PET-OMAD-S (machine-learned potential) predicts that Bi2Al4O9 (Pbam) has a volume of 11.9 Å³ per atom. Experimentally, Bi2Al4O9 (Pbam) has a volume of 11.90 Å³/atom (diffraction). revPBE+D3(BJ) gives a nanosheet of PTeAsSe2 (in-plane uniaxial ε = +6%, ⊥ shortest lattice translation, other dimensions kept constant) a calculated energy band gap of 0.00 eV. MACE-MPA-0 (machine-learned potential) gives PbCaHf2O6 (P4/mmm) a volume of 14.1 Å³ per atom. HSE06@PBE predicts that PbMgSe2 (P3m1) has a calculated smallest direct gap of 2.137 eV. PBEsol predicts that ordered Hf0.75Zr0.25O2 (P1) ((001) plane strained biaxially by +1.5%) (remark: doubtful) has a strain energy per atom of 6.472 meV atom⁻¹. PBE0@PBE predicts that zinc silicon nitride (ZnSiN2) (R3m) ((0001) plane strained biaxially by -1.2%) has a calculated smallest direct gap of 2.999 eV. r²SCAN gives PdAg7 (Pmm2) (remark: doubtful: it includes the strain energy of another functional's geometry) a ΔE_f of -0.02 eV/atom. HSE06 gives GeSnO4 (Pmmm) a calculated smallest direct gap of 2.546 eV. SCAN gives Hf2Zr2C3N (R3m) (remark: doubtful: it includes the strain energy of another functional's geometry) a ΔE_f of -1.35 eV/atom. HSE06@PBE predicts that lanthanum yttrium oxide (LaYO3) (P-3m1) ((10-10) plane strained biaxially by +0.5%) has a calculated smallest direct gap of 5.749 eV. PET-OMat-S (machine-learned potential) predicts that FePO3 (R3m) has a volume of 13.6 Å³ per atom. PBE+D3(BJ) predicts that 4H-tin diselenide (P6_3mc) has a calculated smallest direct gap of 0.519 eV. Measurements on SnSe2 (P-3m1) find a smallest direct gap of 1.62 eV (optical measurement). optB88-vdW predicts that PtMoSe4 (P-3m1) (remark: doubtful: the average over energy may be far from the value at the Fermi level itself, and can even change the other way) has a DOS within ~0.2 eV of E_F of 0.270 states/eV per atom. PET-OMat-S (machine-learned potential) gives Cs2SnClI5 (I4mm) a ΔE_f of -1.16 eV/atom. PBE predicts that TiFeO3 (R3c) (uniaxial [0001] strain of +2.4%, laterally clamped) has a calculated energy band gap of 0.00 eV. PBE+D3(BJ) gives ordered In0.75Al0.25P0.5Sb0.5 (Amm2) a volume of 28.3 Å³ per atom.